Calculations on a 2D slab of HgSbSe2S with DFT-PBE (remark: doubtful) yield an EA of 4.78 eV.
Calculations on the (0001) surface plane of beta-Ge3N4 in P63/m (4.6 Å film) with PBE0@PBE yield an ionization potential (IP) of 7.29 eV.
Calculations on the (110) surface of YLuN2 in P4/mmm (7.1 Å film) with PET-OMat-S (machine-learned potential) yield a γ_surf of 1.09 J/m².
With PBE+D3, we obtain for Te_As (site 3 of 4) in rhombohedral ordered Ga0.25In0.75As in R3m (1 in 16) a theoretical electronic gap between occupied and empty levels of 0.000 eV.
With DFT (LDA), we obtain for a 2D slab of β-InSe in P63/mmc (1 layer) an ionization potential (IP) of 6.20 eV.
With DFT-PBE, we obtain for the (100) surface plane of orthorhombic RhGe (11.3 Å film) a D(E) averaged from about 0.2 eV below to about 0.2 eV above E_F of 0.588 states/eV per atom.
With rev-vdW-DF2, we obtain for Sb_Te in tetragonal ordered CdSe0.75Te0.25 in P4/mmm (1 in 4) (remark: doubtful: it includes the strain energy of another functional's geometry) a substitution energy E_sub of 1.00 eV.
Calculations on the (010) surface of RuNiGe2 in Pmn21 (16.8 Å film) with DFT (r2SCAN) yield a mean nearest-neighbour (NN) spacing of 2.398 Å, a film thickness measured between the outermost atomic centers of 15.76 Å and a shortest interatomic distance of 2.354 Å.
With DFT (LDA), we obtain for the (001) surface plane of tetragonal MgTa2O6 in P42/mnm (9.2 Å film) an EA of 5.20 eV.
Calculations on rhombohedral Sc3BiO6 in R3 with DFT-PBEsol yield a formation energy per atom of -3.02 eV per atom.
Calculations on the (001) surface plane of orthorhombic CsI3 in Pnma (15.7 Å film) with hybrid DFT (HSE06) yield a theoretical minimum direct energy gap of 2.852 eV. In experiments on bulk CsI3 (Pnma), the band gap is 1.79 eV (single crystal).
Calculations on the (100) surface plane of monoclinic ordered Ge0.75Si0.25 in C2/m (19.5 Å film, hydrogen-capped) with HSE06@PBE yield an EA of 3.42 eV.
With DFT-PBEsol, we obtain for rhombohedral CsKPt4Se6 in R3m a D_calc of 7.395 g/cc, a mean nearest-neighbour (NN) spacing of 2.611 Å, a lattice parameter a of 7.422 Å, an average nearest-neighbor distance around Cs (CN = 19) of 3.993 Å and an average nearest-neighbor distance around K (CN = 19) of 3.975 Å.
Calculations on a (100) thin film of HfO2 (about 7 Å thick, with Se for the outermost O) with BLYP (remark: doubtful) yield a workfunction of 3.59 eV.
Calculations on the (11-20) surface of Pb3SSeTe in P3m1 (8.6 Å film) with DFT-PBE yield an EA of 3.59 eV.
With DFT-PBE, we obtain for neutral Vac_O (site 6 of 8) in monoclinic Mg2InAl3O8 in Cm (56-atom cell) an avg. 1NN radial relaxation around the defect (+ outward, − inward) of 0.040 Å and a largest displacement of a host atom of 0.678 Å.
With DFT-PBEsol, we obtain for the (100) surface of BaCdSbF in P4/nmm (4.6 Å film) an ionization potential (IP) of 3.57 eV.
With r2SCAN+D3(BJ)-ATM, we obtain for neutral P_Al in wurtzite AlP in P63mc (48-atom cell) a theoretical largest spacing between adjacent energy levels near the Fermi level of 1.167 eV and a theoretical electronic gap between occupied and empty levels of 0.868 eV. When undoped AlP (zincblende, F-43m) is measured, the band gap is 2.45 eV (298 K, indirect).
Calculations on the (11-20) surface plane of hexagonal ordered Ta0.5Nb0.5N in P-6m2 (8.9 Å film) with DFT-PBEsol (remark: doubtful: it includes the strain energy of another functional's geometry) yield a γ_surf of 2.99 J/m².
Calculations on Cl_S in rhombohedral ordered CdS0.5Se0.5 in R-3m (25% Cl) with DFT-PBEsol (remark: doubtful) yield a D(E) averaged from about 0.4 eV below to about 0.4 eV above E_F of 0.098 states/eV per atom.
With DFT (LDA), we obtain for B_C (next to 2 Hf and 4 Ta) in tetragonal HfTaC2 in P4/mmm (1 in 16) a D(E) averaged from about 0.4 eV below to about 0.4 eV above E_F of 0.242 states/eV per atom.
Calculations on the (11-20) surface of Ca2NBr in R-3m (5.5 Å film) with SevenNet-l3i5 (machine-learned potential) yield a γ_surf of 0.74 J/m².
Calculations on the (110) surface plane of CdGeP2 chalcopyrite (6.1 Å film) with HSE06@PBE yield an EA of 4.67 eV. As measured, CdGeP2 (chalcopyrite, I-42d) has an electron affinity of 3.98 eV.
Calculations on the (010) surface plane of orthorhombic TiNbO4 in Cmmm (6.8 Å film) with DFT (r2SCAN) yield a γ_surf of 0.71 J/m².